When Cr2O3 (R-3c) is calculated with DFT-PBE, the modulus of elasticity in shear (isotropic) is 99.6 GPa, the polycrystalline Young's modulus E is 257 GPa, the orientation-averaged Poisson's ratio is 0.293, the single-crystal elastic constant C11 is 308 GPa, the single-crystal elastic constant C12 is 129 GPa and the single-crystal elastic constant C13 is 169 GPa. As measured, Cr2O3 (R-3c) has a shear modulus of 129 GPa, a Young's modulus of 314 GPa (experimental value quoted through Pina et al.), a Poisson's ratio of 0.276 (α-Al2O3 type (trigonal), single crystal, 293 K, Hill average, ultrasonic pulse), a C11 of 374 GPa (eskolaite, 298 K), a C12 of 148 GPa (single crystal) and a C13 of 175 GPa (eskolaite, 298 K).
We ran HSEsol on δ-HfN and found that its modulus of elasticity in shear (isotropic) is 179 GPa, its polycrystalline Young's modulus E is 448 GPa, its orientation-averaged Poisson's ratio is 0.254, its single-crystal elastic constant C11 is 662 GPa, its single-crystal elastic constant C12 is 123 GPa and its single-crystal elastic constant C13 is 123 GPa. When it is measured, the shear modulus is 202 GPa (cubic), the Young's modulus is 530 GPa (fcc), the Poisson's ratio is 0.25 (cubic), the C11 is 679 GPa (295 K, neutron scattering) and the C12 is 119 GPa (rock salt).
When dimorphite (As4S3) is calculated with vdW-DF3-opt2, the modulus of elasticity in shear (isotropic) is 6.14 GPa, the polycrystalline Young's modulus E is 15.7 GPa, the orientation-averaged Poisson's ratio is 0.279, the single-crystal elastic constant C11 is 20.0 GPa, the single-crystal elastic constant C12 is 8.5 GPa and the single-crystal elastic constant C13 is 8.3 GPa.
We ran HSE06+D3 on zinc-blende CuCl (F-43m) and found that its modulus of elasticity in shear (isotropic) is 9.28 GPa, its polycrystalline Young's modulus E is 26.4 GPa, its orientation-averaged Poisson's ratio is 0.420, its single-crystal elastic constant C11 is 61.3 GPa, its single-crystal elastic constant C12 is 51.5 GPa and its single-crystal elastic constant C13 is 51.5 GPa. Experiment gives CuCl (F-43m) a shear modulus of 8.9 GPa, a Young's modulus of 24.8 GPa, a Poisson's ratio of 0.396 (zincblende, Hill average from single-crystal stiffnesses, ultrasonic pulse), a C11 of 45.4 GPa (cubic, single crystal, 298 K) and a C12 of 36.3 GPa (sphalerite).
We ran B3LYP on delta-VN and found that its modulus of elasticity in shear (isotropic) is 179 GPa, its polycrystalline Young's modulus E is 434 GPa and its orientation-averaged Poisson's ratio is 0.209. Experimentally, it has a shear modulus of 142 GPa (NaCl type) and a Young's modulus of 357 GPa (NaCl type). Experimentally, VN (Fm-3m) has a Poisson's ratio of 0.256 (film, VRH average of measured elastic constants).
When alpha-Sn is calculated with r2SCAN0, the modulus of elasticity in shear (isotropic) is 31.7 GPa, the polycrystalline Young's modulus E is 78.1 GPa, the orientation-averaged Poisson's ratio is 0.231, the single-crystal elastic constant C11 is 78.1 GPa, the single-crystal elastic constant C12 is 33.6 GPa and the single-crystal elastic constant C13 is 33.6 GPa. Measurements on it find a C11 of 69.1 GPa (α (diamond cubic)) and a C12 of 29 GPa (diamond). Measurements on Sn (I41/amd) find a shear modulus of 19 GPa (single crystal) and a Young's modulus of 45 GPa (approximate). Measurements on Sn (beta (white tin), I41/amd) find a Poisson's ratio of 0.33.
When defect stannite HgIn2Te4 is calculated with r2SCANh, the modulus of elasticity in shear (isotropic) is 14.7 GPa, the polycrystalline Young's modulus E is 37.6 GPa, the orientation-averaged Poisson's ratio is 0.274, the single-crystal elastic constant C11 is 41.0 GPa, the single-crystal elastic constant C12 is 26.3 GPa and the single-crystal elastic constant C13 is 19.5 GPa. When it is measured, the C11 is 43.1 GPa (defect stannite, single crystal, 77 K or room temperature, ultrasonic pulse superposition), the C12 is 25.4 GPa (defect stannite, single crystal, 77 K, ultrasonic) and the C13 is 21.8 GPa (defect stannite, single crystal, 77 K or room temperature, ultrasonic pulse superposition).
We ran r2SCAN+D3 on rocksalt TaC (Fm-3m, No. 225) and found that its modulus of elasticity in shear (isotropic) is 238 GPa, its polycrystalline Young's modulus E is 581 GPa, its orientation-averaged Poisson's ratio is 0.222, its single-crystal elastic constant C11 is 778 GPa, its single-crystal elastic constant C12 is 133 GPa and its single-crystal elastic constant C13 is 133 GPa. Experiment gives TaC (Fm-3m) a shear modulus of 220 GPa (B1, 300 K), a Young's modulus of 538 GPa (preferred value), a Poisson's ratio of 0.24 (experiment of Brown et al. 1966), a C11 of 595 GPa (B1, single crystal, ultrasonics) and a C12 of 150 GPa (B1, single crystal, neutron data).
We ran AM05 on NiSO4·H2O (C2/c, No. 15) and found that its modulus of elasticity in shear (isotropic) is 35.7 GPa, its polycrystalline Young's modulus E is 90.7 GPa, its orientation-averaged Poisson's ratio is 0.270, its single-crystal elastic constant C11 is 165 GPa, its single-crystal elastic constant C12 is 66.6 GPa and its single-crystal elastic constant C13 is 38.6 GPa.
When Bi2Ge3O9 (P63/m, No. 176) is calculated with DFT-PBEsol, the modulus of elasticity in shear (isotropic) is 32.1 GPa, the polycrystalline Young's modulus E is 78.7 GPa, the orientation-averaged Poisson's ratio is 0.228, the single-crystal elastic constant C11 is 104 GPa, the single-crystal elastic constant C12 is 20.0 GPa and the single-crystal elastic constant C13 is 28.7 GPa.
We ran revPBE on skutterudite LaRu4Sb12 and found that its modulus of elasticity in shear (isotropic) is 48.0 GPa, its polycrystalline Young's modulus E is 122 GPa, its orientation-averaged Poisson's ratio is 0.274, its single-crystal elastic constant C11 is 180 GPa, its single-crystal elastic constant C12 is 45.1 GPa and its single-crystal elastic constant C13 is 45.1 GPa. Experiment gives it a C11 of 167.6 GPa (single crystal, 77 K, ultrasound).
We ran r2SCAN0 on α-Sr3(PO4)2 and found that its modulus of elasticity in shear (isotropic) is 52.0 GPa, its polycrystalline Young's modulus E is 133 GPa, its orientation-averaged Poisson's ratio is 0.279, its single-crystal elastic constant C11 is 166 GPa, its single-crystal elastic constant C12 is 68.2 GPa and its single-crystal elastic constant C13 is 57.2 GPa.
We ran MS2 on brucite Mg(OH)2 and found that its modulus of elasticity in shear (isotropic) is 40.4 GPa, its polycrystalline Young's modulus E is 96.2 GPa, its orientation-averaged Poisson's ratio is 0.190, its single-crystal elastic constant C11 is 169 GPa, its single-crystal elastic constant C12 is 48.2 GPa and its single-crystal elastic constant C13 is 12.2 GPa. When it is measured, the shear modulus is 35.8 GPa (Brillouin elastic constants), the C11 is 156.7 GPa (brucite, trigonal, single crystal, 300 K, Brillouin scattering), the C12 is 44.4 GPa (brucite (CdI2-type, trigonal), single crystal, 300 K, Brillouin spectroscopy) and the C13 is 12 GPa (brucite, trigonal, single crystal, 300 K, Brillouin scattering).
We ran HSE06+D3 on CoF2 (P42/mnm) (remark: D3 may have made this false; near a switch in D3) and found that its modulus of elasticity in shear (isotropic) is 32.8 GPa, its polycrystalline Young's modulus E is 89.9 GPa, its orientation-averaged Poisson's ratio is 0.369, its single-crystal elastic constant C11 is 124 GPa, its single-crystal elastic constant C12 is 111 GPa and its single-crystal elastic constant C13 is 90.5 GPa. Measurements on it find a shear modulus of 39.2 GPa (single crystal, Voigt-Reuss-Hill average of measured single-crystal constants) and a Poisson's ratio of 0.347 (rutile, 298 K, Hill average from single-crystal elastic constants, ultrasonic pulse).
When cubanite (CuFe2S3) (Pnma) is calculated with B3LYP, the modulus of elasticity in shear (isotropic) is 24.5 GPa, the polycrystalline Young's modulus E is 64.5 GPa, the orientation-averaged Poisson's ratio is 0.316, the single-crystal elastic constant C11 is 93.9 GPa, the single-crystal elastic constant C12 is 34.4 GPa and the single-crystal elastic constant C13 is 37.9 GPa.
When Eu (Im-3m, No. 229) is calculated with PBE0, the modulus of elasticity in shear (isotropic) is 10.4 GPa, the polycrystalline Young's modulus E is 24.6 GPa and the orientation-averaged Poisson's ratio is 0.182. In the lab, Eu (bcc, Im-3m) shows a shear modulus of 7.9 GPa (300 K), a Young's modulus of 18.2 GPa and a Poisson's ratio of 0.167.
We ran r2SCAN+D4 on Be4Si2O7(OH)2 (Cmc21) and found that its modulus of elasticity in shear (isotropic) is 80.5 GPa, its polycrystalline Young's modulus E is 178 GPa, its orientation-averaged Poisson's ratio is 0.106, its single-crystal elastic constant C11 is 224 GPa, its single-crystal elastic constant C12 is 5.5 GPa and its single-crystal elastic constant C13 is 23.9 GPa.
We ran r2SCANh on CaF2 (Fm-3m, No. 225) and found that its modulus of elasticity in shear (isotropic) is 44.9 GPa, its polycrystalline Young's modulus E is 116 GPa, its orientation-averaged Poisson's ratio is 0.287, its single-crystal elastic constant C11 is 174 GPa, its single-crystal elastic constant C12 is 48.9 GPa and its single-crystal elastic constant C13 is 48.9 GPa. As measured, it has a shear modulus of 44.4 GPa (fluorite), a Young's modulus of 99 GPa (polycrystal), a Poisson's ratio of 0.29 (fluorite, isotropic polycrystal average), a C11 of 164 GPa (fluorite, single crystal) and a C12 of 44.8 GPa (fluorite, single crystal, 298 K).
We ran PBE+D3 on pyrite-type RuO2 and found that its modulus of elasticity in shear (isotropic) is 154 GPa, its polycrystalline Young's modulus E is 392 GPa, its orientation-averaged Poisson's ratio is 0.276, its single-crystal elastic constant C11 is 475 GPa, its single-crystal elastic constant C12 is 200 GPa and its single-crystal elastic constant C13 is 200 GPa.
We ran DFT-PBEsol on monazite NdPO4 and found that its modulus of elasticity in shear (isotropic) is 60.4 GPa, its polycrystalline Young's modulus E is 156 GPa, its orientation-averaged Poisson's ratio is 0.290, its single-crystal elastic constant C11 is 267 GPa, its single-crystal elastic constant C12 is 72.1 GPa and its single-crystal elastic constant C13 is 75.9 GPa. Measurements on it find a shear modulus of 61 GPa (monazite) and a Young's modulus of 157 GPa (monazite).
When zircon-type GdVO4 is calculated with LAK, the modulus of elasticity in shear (isotropic) is 50.5 GPa, the polycrystalline Young's modulus E is 135 GPa, the orientation-averaged Poisson's ratio is 0.332, the single-crystal elastic constant C11 is 242 GPa, the single-crystal elastic constant C12 is 45.8 GPa and the single-crystal elastic constant C13 is 85.3 GPa.
We ran AM05 on spinel ZnCr2S4 (Fd-3m, No. 227) and found that its modulus of elasticity in shear (isotropic) is 39.1 GPa, its polycrystalline Young's modulus E is 103 GPa, its orientation-averaged Poisson's ratio is 0.315, its single-crystal elastic constant C11 is 139 GPa, its single-crystal elastic constant C12 is 69.5 GPa and its single-crystal elastic constant C13 is 69.5 GPa.
We ran DFT-PBE on B1 CaO and found that its modulus of elasticity in shear (isotropic) is 74.2 GPa, its polycrystalline Young's modulus E is 180 GPa, its orientation-averaged Poisson's ratio is 0.215, its single-crystal elastic constant C11 is 201 GPa, its single-crystal elastic constant C12 is 57.5 GPa and its single-crystal elastic constant C13 is 57.5 GPa. Measurements on it find a shear modulus of 81 GPa (rock salt, 298 K, Hill average of single-crystal constants, ultrasonic pulse), a Young's modulus of 200 GPa (ceramic), a Poisson's ratio of 0.21 (lime), a C11 of 224 GPa (lime, single crystal, 298 K) and a C12 of 57.81 GPa (rock salt, 298 K, sound velocities).
We ran HSE06+D3 on Be (P63/mmc, No. 194) and found that its modulus of elasticity in shear (isotropic) is 184 GPa, its polycrystalline Young's modulus E is 380 GPa, its orientation-averaged Poisson's ratio is 0.0344, its single-crystal elastic constant C11 is 351 GPa, its single-crystal elastic constant C12 is 32.7 GPa and its single-crystal elastic constant C13 is 3.8 GPa. Experiment gives it a shear modulus of 151 GPa (single crystal, Hill average of measured single-crystal constants), a Young's modulus of 290 GPa (hcp), a Poisson's ratio of 0.032 (polycrystal, 295 K), a C11 of 288.8 GPa (hexagonal, single crystal), a C12 of 26.7 GPa (hcp, single crystal, 298 K) and a C13 of 14 GPa (single crystal, 300 K).